Calculated properties

| Compound | Space group | System | Functional | Result | experimental value |
|---|---|---|---|---|---|
| cubic potassium hexafluorosilicate | - | ε_[001] = +0.8%, uniaxial | GGA-PBE | lowest optical phonon at the zone centre (negative if imaginary) 32.01 cm⁻¹; mean electronic relative permittivity 1.853; long-wavelength refractive index (mean over directions) 1.361; birefringence (extraordinary less ordinary index) 0.000 | unstrained K2SiF6 (hieratite, Fm-3m): refractive index = 1.34 (at 589 nm) |
| Ga₂AsSb | R3m | lattice parameters set to In₂AsSb values | PET-MAD-S 1.6 (machine-learned potential) | lowest optical phonon at the zone centre (negative if imaginary) 62.43 cm⁻¹ | - |
| TiTaCo3Al3 | P-4m2 | - | PET-OMat-S (machine-learned potential) | lowest optical phonon at the zone centre (negative if imaginary) 103.6 cm⁻¹ | - |
| orthorhombic nickel monosilicide | Pnma | ε_[001] = +1.2%, uniaxial | r²SCAN | lowest optical phonon at the zone centre (negative if imaginary) 158.5 cm⁻¹ | - |
| B₅As₂Sb₃ | R3m | - | PET-OMat-S (machine-learned potential) | lowest optical phonon at the zone centre (negative if imaginary) 69.07 cm⁻¹ | - |
| tungsten ditelluride | - | freestanding sheet, uniaxially strained in-plane by +0.8%, normal to a shortest lattice vector | GGA-PBEsol | lowest optical phonon at the zone centre (negative if imaginary) 121.9 cm⁻¹ | - |
| GeSi₅N₈ | I-4 | - | r²SCAN | lowest optical phonon at the zone centre (negative if imaginary) 231.8 cm⁻¹; mean electronic relative permittivity 4.516; long-wavelength refractive index (mean over directions) 2.125; birefringence (extraordinary less ordinary index) 0.002 | - |
| SnSi₅ | P3m1 | (0001) in-plane biaxial strain of +2.4%, no out-of-plane cell relaxation | PET-OMAD-S (machine-learned potential) | lowest optical phonon at the zone centre (negative if imaginary) 61.54 cm⁻¹ | - |
| CsCl-type TiRu | - | +1.6% (110) biaxial strain | GGA-PBEsol | lowest optical phonon at the zone centre (negative if imaginary) 212.8 cm⁻¹ | - |
| Fe2Ni2N | P4/mmm | - | MACE-MPA-0 (machine-learned potential) | lowest optical phonon at the zone centre (negative if imaginary) 40.63 cm⁻¹ | - |
| AlGa₃N₄ | P3m1 | ε_[11-20] = -2.25%, uniaxial | GFN1-xTB (tight binding) | lowest optical phonon at the zone centre (negative if imaginary) 72.10 cm⁻¹ | - |
| alpha-Hg₃S₂Cl₂ | - | P = 2 GPa | GGA-PBE | lowest optical phonon at the zone centre (negative if imaginary) 26.22 cm⁻¹ | - |
| CrSe2 | P63/mmc | +1% biaxial strain in the (0001) plane | rev-vdW-DF2 | lowest optical phonon at the zone centre (negative if imaginary) 23.65 cm⁻¹ | - |
| Ta3Nb4VC4 | P3m1 | - | MACE-MPA-0 (machine-learned potential) | lowest optical phonon at the zone centre (negative if imaginary) 40.43 cm⁻¹ | - |
| 2H-copper aluminum oxide | P6₃/mmc | - | GGA-PBEsol | lowest optical phonon at the zone centre (negative if imaginary) 72.57 cm⁻¹; mean electronic relative permittivity 5.652; long-wavelength refractive index (mean over directions) 2.377; birefringence (extraordinary less ordinary index) -0.348 | CuAlO2 (R-3m): electronic permittivity = 3.6 (single crystal, along c, refractive index from interference fringes) |
| hafnium disulfide | - | freestanding sheet, uniaxially strained in-plane by +3%, normal to a shortest lattice vector | GGA-PBEsol | lowest optical phonon at the zone centre (negative if imaginary) 147.8 cm⁻¹ | - |
| Mo₄Al₂CO | P-3m1 | - | MACE-MPA-0 (machine-learned potential) | lowest optical phonon at the zone centre (negative if imaginary) -299.4 cm⁻¹ | - |
| Al₂AsSb | P-4m2 | - | PET-MAD-S 1.6+D3(BJ) (machine-learned potential) | lowest optical phonon at the zone centre (negative if imaginary) 81.85 cm⁻¹ | - |
| tin monoxide | - | freestanding sheet, biaxial in-plane strain ε = -1% | GGA-PBEsol | lowest optical phonon at the zone centre (negative if imaginary) 107.0 cm⁻¹ | - |
| Sc₅AlN₆ | C2/m | - | SevenNet-0 (machine-learned potential) | lowest optical phonon at the zone centre (negative if imaginary) -93.48 cm⁻¹ | - |
| In₃GaNSb₃ | Amm2 | - | PET-MAD-S 1.6 (machine-learned potential) | lowest optical phonon at the zone centre (negative if imaginary) 37.32 cm⁻¹ | - |
| LiAg2Ge | Fm-3m | - | r²SCAN | lowest optical phonon at the zone centre (negative if imaginary) 91.17 cm⁻¹ | - |
| MnRuCo₂Si₂ | P-3m1 | - | PET-OMat-S (machine-learned potential) | lowest optical phonon at the zone centre (negative if imaginary) 174.2 cm⁻¹ | - |
| InBAsSb | Pmm2 | - | GGA-PBE | lowest optical phonon at the zone centre (negative if imaginary) 37.14 cm⁻¹ | - |
| GeBi₃SbS₇ | P3m1 | - | rVV10 | lowest optical phonon at the zone centre (negative if imaginary) -36.19 cm⁻¹ | - |
| rutile tungsten dioxide | P4₂/mnm | - | r²SCAN | lowest optical phonon at the zone centre (negative if imaginary) 130.9 cm⁻¹ | - |
| Sr3Cd | Fm-3m | - | PW91 | lowest optical phonon at the zone centre (negative if imaginary) 42.22 cm⁻¹ | - |
| NbAl₅ | P6₃22 | - | PET-OMat-S (machine-learned potential) | lowest optical phonon at the zone centre (negative if imaginary) 146.7 cm⁻¹ | - |
| WSSe | P-6m2 | -2% (0001) biaxial strain | PBE+D3(BJ) | lowest optical phonon at the zone centre (negative if imaginary) 29.02 cm⁻¹; mean electronic relative permittivity 12.58; long-wavelength refractive index (mean over directions) 3.547 | - |
| Pt₃Zn | Pm-3m | lattice parameters set to Ag₃Zn values | GGA-PBE | lowest optical phonon at the zone centre (negative if imaginary) 71.97 cm⁻¹ | - |
| KAgO | F-43m | - | GGA-PBE | lowest optical phonon at the zone centre (negative if imaginary) 63.47 cm⁻¹ | - |
| ScInN₂ | C2/m | (001) in-plane biaxial strain of -2.25%, no out-of-plane cell relaxation | PET-MAD-S 1.6 (machine-learned potential) | lowest optical phonon at the zone centre (negative if imaginary) 146.8 cm⁻¹ | - |